Formula; Space group; System; Functional; Remark; Result; lab value
Re-Cr-Mn compound Re2CrMn3; R-3m; -; PET-OMat-S (machine-learned potential); -; formation energy from the elements -0.13 eV atom⁻¹; -
CuAl2PSe2; I-4m2; -; HISS; -; computed band gap Eg 2.42 eV; -
indium aluminum phosphide (InAl2P3); C2/m; at 1 GPa; SCAN; doubtful; effective mass of electrons 0.24 m_0; -
cesium calcium phosphide (CsCaP); P4/nmm; -; DFT (PBEsol); -; min. optical phonon freq. at Γ (imag. as negative) 49.36 cm-1; -
Ti-Co compound TiCo7; Fm-3m; -; r²SCAN-L; doubtful; magnetization M 1.24 μB per atom; -
La4SbP2S; P2/m; -; r2SCAN meta-GGA; -; Debye temperature from elastic wave velocities 297.7 K; -
indium gallium aluminum arsenide (InGa2Al3As6); P3m1; +1.6% uniaxial strain along [11-20]; DFT (PBEsol); -; "reciprocal of the direction-averaged inverse hole effective mass 0.183 m_0; strain energy Es 1.801 meV per atom; σ (uniaxial, tension positive) 1.535 GPa"; -
tetragonal SnTiO3; -; -; AM05; without LO-TO splitting; maximum zone-center phonon frequency (no LO-TO splitting) 768 cm-1; SnTiO3 (R-3): highest zone-centre phonon 706 cm⁻¹ (powder, 300 K, Raman)